formula & space group & case & functional & remark & result & measured \\
\hline
rhombohedral IrCuS$_{2}$ & R-3m, #166 & - & GGA-PBEsol & - & theoretical lowest direct bandgap 1.145 eV & - \\
α-ThCl$_{4}$ & - & (101) slab, film thickness 11.5 Å & HISS+SOC & - & theoretical lowest direct bandgap 6.233 eV & - \\
monoclinic SnMgAt$_{4}$ & C2/m, #12 & - & MGGAC & - & theoretical lowest direct bandgap 2.277 eV & - \\
monoclinic BiSb$_{3}$S$_{2}$Te$_{4}$ & Pm, #6 & - & HSE06+D3 & - & theoretical lowest direct bandgap 0.661 eV & - \\
orthorhombic Na$_{3}$H$_{2}$I & Immm, #71 & (100) slab, film thickness 8.6 Å & GGA-PBEsol & - & theoretical lowest direct bandgap 3.629 eV & - \\
LiCl & - & slab cut parallel to the (110) plane, ≈12 Å thick, Li → Ag substitution at the outermost Li sites & N12-SX & - & theoretical lowest direct bandgap 3.407 eV & - \\
HfZrN2O & I4mm & (100) surface, 6.0 Å film & GGA-PBEsol & - & theoretical lowest direct bandgap 2.503 eV & - \\
Mg2GeSi2O8 & C2/m & (001) surface, 15.2 Å film & HSE & - & theoretical lowest direct bandgap 4.245 eV & - \\
monoclinic AlNaSe$_{2}$ & C2/c, #15 & - & HSEsol & - & theoretical lowest direct bandgap 3.477 eV & - \\
orthorhombic BeRbF$_{3}$ & P2$_{1}$2$_{1}$2$_{1}$, #19 & (001) slab, film thickness 12.5 Å & HSE & - & theoretical lowest direct bandgap 8.319 eV & - \\
monoclinic Pb$_{2}$SeO$_{4}$F$_{2}$ & C2/c, #15 & - & HISS & - & theoretical lowest direct bandgap 5.634 eV; directionally averaged hole effective mass (harmonic mean) 1.197 m0 & - \\
FrICl2 & R-3m, No. 166 & - & LAK & - & theoretical lowest direct bandgap 3.125 eV & - \\
orthorhombic ordered Hf$_{0.5}$Ti$_{0.5}$Se$_{2}$ & Imma, #74 & (110) slab, film thickness 10.3 Å & HSE & - & theoretical lowest direct bandgap 0.980 eV & - \\
monoclinic ZrHfSSe$_{3}$ & Cm, #8 & - & HISS & - & theoretical lowest direct bandgap 1.549 eV & - \\
rhombohedral HfBaP$_{2}$ & R-3m, #166 & (11-20) slab, film thickness 3.9 Å & HSE & - & theoretical lowest direct bandgap 1.763 eV & - \\
rhombohedral Al$_{4}$InP$_{3}$Sb$_{2}$ & R3m, #160 & (11-20) slab, film thickness 4.1 Å & sX-LDA & - & theoretical lowest direct bandgap 2.191 eV & - \\
orthorhombic IrAsTe & Pmn2$_{1}$, #31 & - & sX-LDA & doubtful: the gap is so narrow that the bands may be crossed or inverted & theoretical lowest direct bandgap 1.586 eV & - \\
Pb2SnS2Te & P-3m1 & - & HSE & - & theoretical lowest direct bandgap 0.599 eV & - \\
orthorhombic Ga$_{2}$AlN$_{3}$ & Cmc2$_{1}$, #36 & - & HSE06@PBE & - & theoretical lowest direct bandgap 3.995 eV & Ga2AlN3 (alloy, P63mc): band gap 4.09 eV (film, photoluminescence peak) \\
monoclinic AlIn$_{4}$P$_{2}$Sb$_{3}$ & Cm, #8 & (010) slab, film thickness 8.7 Å & r²SCAN & - & theoretical lowest direct bandgap 1.277 eV & - \\
cubic SnFeNbLi & F-43m, #216 & - & EV93 & - & theoretical lowest direct bandgap 1.319 eV & - \\
Ruddlesden-Popper SnBa$_{2}$O$_{4}$ & - & (100) slab, film thickness 10.4 Å & GGA-PBEsol & - & theoretical lowest direct bandgap 2.150 eV & - \\
Ca2AgAuAs2 & - & (11-20) film, about 9 Å thick, with Cu for the outermost Ag & HSE & - & theoretical lowest direct bandgap 1.129 eV & - \\
orthorhombic CaLiAs & Pnma, #62 & (001) slab, film thickness 3.9 Å & MS0 & - & theoretical lowest direct bandgap 1.228 eV & - \\